DFT results

compound; space group; case; functional; remark; V/N [Å^3/atom]; experiment
Y2Ag2SeS3; Cm; -; DFT-HSE06; -; 24.4; -
AuTa; P4/nmm; SL with (m, n) = (4, 4); DFT-r2SCAN; -; 17.7; -
GaBiO3; R3c; -; DFT-r2SCAN; -; 12.1; -
Ba2LaTaO6; I4/m; -; DFT-PBEsol; -; 15.8; -
ordered Ga0.5Al0.5As; P3m1; +1.5% isotropic strain within the (0001) plane; r2SCAN+D3(BJ); -; 23.1; -
Ga2AgNaO4; R-3m; SL with (m, n) = (1, 1); DFT-r2SCAN; -; 12.1; -
NiMnPt2Co4Cu4; I4/mmm; -; DFT-HSE06; -; 13.2; -
ZnN6; P21/c; -1% isotropic strain within the (001) plane; r2SCAN+D3(BJ); -; 13.3; -
Pb3SnSSe2Te; Pmm2; -; DFT-PBEsol; -; 28.4; -
ZrAu; Pmma; -; r2SCAN+SOC; -; 19.4; -
SnGeHfO6; P312; -; DFT-r2SCAN; -; 11.2; -
Ag5Sr; F-43m; -; mBEEF; -; 21.2; Ag5Sr (P6/mmm): volume 21.47 Å³/atom (diffraction)
NiCoIr2; C2/m; uniaxial strain ∥ [100]: -0.75%; DFT-r2SCAN; -; 12.8; -
RhLuF6; R-3; -; DFT-PBEsol; -; 14.9; -
Ca6SeS5; P-62m; -; DFT-r2SCAN; -; 23.9; -
tetragonal PtS; -; at a pressure of 3 GPa; GFN1-xTB (tight binding); doubtful: it relaxed to a cell whose proportions differ from the given one's by over 8%; 18.2; PtS (P42/mmc) at ambient pressure: volume 18.36 Å³/atom (diffraction)